Zn2SnGeN4 (I-42m, No. 121) was studied in r2SCAN+rVV10, where its volume per atom equals 12 Å^3/atom.

Within r2SCAN meta-GGA, VRhB3 (Cmcm) is found to have a volume per atom of 9 Å^3/atom.

Be8Si3 (Ibam, No. 72) was studied in r2SCAN meta-GGA, where its volume per atom equals 10 Å^3/atom.

Within r2SCAN+rVV10, Cd2AsI (Pmn21) is found to have a volume per atom of 33 Å^3/atom.

Within r2SCAN meta-GGA, Ti4Ta4Fe15Si9 (F-43m, No. 216) is found to have a volume per atom of 12 Å^3/atom.

Ba3Pt4Al2 (P-62m, No. 189) was studied in vdW-DF3-opt2, where its volume per atom equals 26 Å^3/atom.

SrLa3Mn4Sn4 (P4/nmm) was studied in r2SCAN meta-GGA, where its volume per atom equals 27 Å^3/atom.

PaFe4P12 (Im-3, No. 204) was studied in r2SCAN meta-GGA, where its volume per atom equals 14 Å^3/atom.

Within r2SCAN meta-GGA, Be4AlAsSe4 (R3m) is found to have a volume per atom of 18 Å^3/atom.

CaAl2SiS6 (Cccm, No. 66) was studied in r2SCAN meta-GGA, where its volume per atom equals 23 Å^3/atom.

Within r2SCAN+U, AlVO4 (Cmm2, No. 35) is found to have a volume per atom of 9 Å^3/atom.

Within r2SCAN meta-GGA, Ca6Sn2NH (Fm-3m, No. 225) is found to have a volume per atom of 24 Å^3/atom.

Within r2SCAN meta-GGA, Cu2SCl (P-4m2, No. 115) is found to have a volume per atom of 19 Å^3/atom.

Within r2SCAN+rVV10, BiCd2SbI4 (R3m, No. 160) is found to have a volume per atom of 36 Å^3/atom.

Within r2SCAN meta-GGA, BiO2 (C2/c, No. 15) is found to have a volume per atom of 14 Å^3/atom. Experiment gives it a volume of 13.98 Å³/atom (diffraction).

Within r2SCAN meta-GGA, Dy4Mg2ZrSiO12 (P-1, No. 2) is found to have a volume per atom of 11 Å^3/atom.

Within r2SCAN meta-GGA, LiCu6In3Hf2O12 (P-31m, No. 162) is found to have a volume per atom of 13 Å^3/atom.

Y2NiGeO6 (P2_1/c, No. 14) was studied in r2SCAN+U, where its volume per atom equals 11 Å^3/atom.

Within r2SCAN meta-GGA, BiGaO3 (Pm) is found to have a volume per atom of 13 Å^3/atom.

Ni2(PO4)F (C2/c, No. 15) was studied in r2SCAN+U, where its volume per atom equals 11 Å^3/atom.

NaCaNi2H6 (Fm-3m, No. 225) was studied in DFT (PBEsol), where its volume per atom equals 8 Å^3/atom.

Ca3Au4 (R-3, No. 148) was studied in r2SCAN meta-GGA, where its volume per atom equals 23 Å^3/atom.

Fe8Sn (R-3, No. 148) was studied in r2SCAN meta-GGA, where its volume per atom equals 13 Å^3/atom.

Within DFT (PBEsol), ZrMoGe (I4/mmm, No. 139) is found to have a volume per atom of 17 Å^3/atom.

Sc4Ti3O12 (R3m) was studied in r2SCAN meta-GGA, where its volume per atom equals 12 Å^3/atom.

Within r2SCAN meta-GGA, α-Zn3P2 is found to have a volume per atom of 18 Å^3/atom. When Zn3P2 (P42/nmc) is measured, the volume is 18.59 Å³/atom (diffraction).

GeI2Br2 (F-43m, No. 216) was studied in r2SCAN+rVV10, where its volume per atom equals 40 Å^3/atom.

Be3In2Te4 (I-4m2, No. 119) (spin-paired calculation) was studied in r2SCAN meta-GGA, where its volume per atom equals 26 Å^3/atom.

Within r2SCAN meta-GGA, KAu5 (P6/mmm, No. 191) is found to have a volume per atom of 21 Å^3/atom. Measurements on KAu5 (P6/mmm) find a volume of 20.75 Å³/atom (diffraction).

Ti2FeNiSb2 (I-42d, No. 122) was studied in LAK, where its volume per atom equals 18 Å^3/atom.

Within HSE06 hybrid DFT, K4Zn7Sn6Sb10 (R3m, No. 160) is found to have a volume per atom of 30 Å^3/atom.

Within r2SCAN meta-GGA, CuFeS2 (I-42d) is found to have a volume per atom of 18 Å^3/atom. In experiments on it, the volume is 18.22 Å³/atom (diffraction).